DFT results

barium titanium sulfide (space group P63mc) / HSE06 / calculated direct band gap: 0.63 eV; vs measured: BaTiS3 (quasi-1D hexagonal, P63cm): band gap = 0.35 eV (polarised infrared transmission)